NbMgO3 in Pm-3m by PBEsol -> density 4.450 g/cm^3, ⟨dNN⟩ 2.139 Å, a-axis lattice constant 3.950 Å, mean distance d_avg of the 12 nearest atoms from the Mg site 2.793 Å
sulvanite-type Cu3TaSe4 in P-43m, +1.6% uniaxial strain along [111] by LDA+U -> me* 0.97 m_e
SnGeSiN4 in Pm by PET-OMAD-S (machine-learned potential) -> lowest zone-center optical phonon frequency (negative if imaginary) 76.33 1/cm
double perovskite NbScBa2O6 by GW (G₀W₀@PBEsol) -> calculated bandgap 4.3 eV
CuCd2O2Cl2 in I4/mmm by TPSS (remark: doubtful: it includes the strain energy of another functional's geometry) -> E_form -0.8 eV per atom
ordered TaSi0.75Ge0.25 in Pmmm by PET-OMat-S (machine-learned potential) -> bulk modulus 168 GPa
MoTi in Cmmm by PW91+SOC -> calculated bandgap 0.0 eV
dhcp palladium by EAM (force field) -> atomic volume 15 Å^3/atom [experiment: Pd (Fm-3m): volume = 14.71 Å³/atom (diffraction)]
ZrCl3 (zirconium trichloride) in P63/mcm, -2% biaxial strain in the (11-20) plane by PBE+D3(BJ) -> E_strain 4.420 meV atom⁻¹, average of the two in-plane principal stresses (tension taken as positive) -1.364 GPa
CrVO4-type ferric phosphate, +2% biaxial strain in the (001) plane, other dimensions held by PET-OMat-S (machine-learned potential) -> E_strain 8.296 meV atom⁻¹, average of the two in-plane principal stresses (tension taken as positive) 5.606 GPa
GaIn3Se2S2 in P3m1 by PBE+D3 -> hole effective mass (harmonic mean over directions) 0.288 m_e
Ti2MgCaP4 in P4/mmm by WC (remark: doubtful: it includes the strain energy of another functional's geometry) -> E_form -0.8 eV per atom